Calculated properties

When Ti<sub>4</sub>Ir<sub>2</sub>N<sub>3</sub> [#164] is calculated with r2SCAN, the volume is 11 Å³ per atom. We ran r²SCAN+rVV10 on Ga4SbAs2P [Pmn21] and found that its volume is 23 Å³ per atom. We ran rev-vdW-DF2 on bismuth selenide iodide (BiSeI) [#150] and found that its volume is 36 Å³ per atom. When BiSeI (Pnma) is measured, the volume is 32.34 Å³/atom (293 K, diffraction). We ran r²SCAN+rVV10 on Sn2SbTe [R-3m] and found that its volume is 31 Å³ per atom. When Li<sub>2</sub>SrGeTe<sub>4</sub> [#121] is calculated with r²SCAN+rVV10, the volume is 30 Å³ per atom. When Pb<sub>2</sub>HfS<sub>4</sub> [#55] is calculated with r²SCAN+rVV10, the volume is 24 Å³ per atom. We ran HSE06 on HgZnAs4 [P21/c] and found that its volume is 25 Å³ per atom. We ran r2SCAN on RbAuSn<sub>15</sub>Te<sub>15</sub> [#1] and found that its volume is 33 Å³ per atom. We ran r²SCAN+U on BeCo<sub>23</sub>O<sub>24</sub> [#1] and found that its volume is 12 Å³ per atom. We ran r2SCAN on In<sub>5</sub>Zr<sub>5</sub>Nb<sub>4</sub>N<sub>6</sub> [#156] and found that its volume is 16 Å³ per atom. When HfCoCuSn [#216] is calculated with r2SCAN, the volume is 15 Å³ per atom. We ran r2SCAN on LaBi2O4I [P4/mmm] and found that its volume is 20 Å³ per atom. As measured, it has a volume of 19.32 Å³/atom (diffraction).